First-principles data

[a learned potential, on a structure that the potential relaxed and DFT didn't] Ca5Ti5Ge2F38 (P-1): equilibrium volume V0 from ML force field relaxation only (no DFT relaxation) = 15.24 Å3/atom, formation energy from a machine-learning potential on its own relaxed structure without DFT relaxation = -3.590 eV/atom, MLP-predicted formation energy with respect to competing phases for a structure relaxed by the MLP only, without DFT = -2 meV/atom
[a learned potential, on a structure that the potential relaxed and DFT didn't] Na3BO3 (Cmcm): equilibrium volume V0 from ML force field relaxation only (no DFT relaxation) = 11.57 Å3/atom, formation energy from a machine-learning potential on its own relaxed structure without DFT relaxation = -2.180 eV/atom, MLP-predicted formation energy with respect to competing phases for a structure relaxed by the MLP only, without DFT = 51 meV/atom; vs experimental value: Na3BO3 (P21/c): volume = 12.18 Å³/atom (diffraction)
[a learned potential, on a structure that the potential relaxed and DFT didn't] VTcB (P-62m): equilibrium volume V0 from ML force field relaxation only (no DFT relaxation) = 11.00 Å3/atom, formation energy from a machine-learning potential on its own relaxed structure without DFT relaxation = -0.514 eV/atom, MLP-predicted formation energy with respect to competing phases for a structure relaxed by the MLP only, without DFT = 71 meV/atom
[a learned potential, on a structure that the potential relaxed and DFT didn't] Ti4FeC3 (P3m1): equilibrium volume V0 from ML force field relaxation only (no DFT relaxation) = 11.25 Å3/atom, formation energy from a machine-learning potential on its own relaxed structure without DFT relaxation = -0.633 eV/atom, MLP-predicted formation energy with respect to competing phases for a structure relaxed by the MLP only, without DFT = 141 meV/atom
[a learned potential, on a structure that the potential relaxed and DFT didn't] Cs2CrS2 (Ibam): equilibrium volume V0 from ML force field relaxation only (no DFT relaxation) = 31.87 Å3/atom, formation energy from a machine-learning potential on its own relaxed structure without DFT relaxation = -1.090 eV/atom, MLP-predicted formation energy with respect to competing phases for a structure relaxed by the MLP only, without DFT = 6 meV/atom
[a learned potential, on a structure that the potential relaxed and DFT didn't] Y13Rh4Sb9Te4 (R3): equilibrium volume V0 from ML force field relaxation only (no DFT relaxation) = 26.97 Å3/atom, formation energy from a machine-learning potential on its own relaxed structure without DFT relaxation = -1.302 eV/atom, MLP-predicted formation energy with respect to competing phases for a structure relaxed by the MLP only, without DFT = 45 meV/atom
[a learned potential, on a structure that the potential relaxed and DFT didn't] SbTeCl (P3m1): equilibrium volume V0 from ML force field relaxation only (no DFT relaxation) = 30.05 Å3/atom, formation energy from a machine-learning potential on its own relaxed structure without DFT relaxation = -0.499 eV/atom, MLP-predicted formation energy with respect to competing phases for a structure relaxed by the MLP only, without DFT = 23 meV/atom
[a learned potential, on a structure that the potential relaxed and DFT didn't] DyRh4In (F-43m): equilibrium volume V0 from ML force field relaxation only (no DFT relaxation) = 16.73 Å3/atom, formation energy from a machine-learning potential on its own relaxed structure without DFT relaxation = -0.505 eV/atom, MLP-predicted formation energy with respect to competing phases for a structure relaxed by the MLP only, without DFT = 54 meV/atom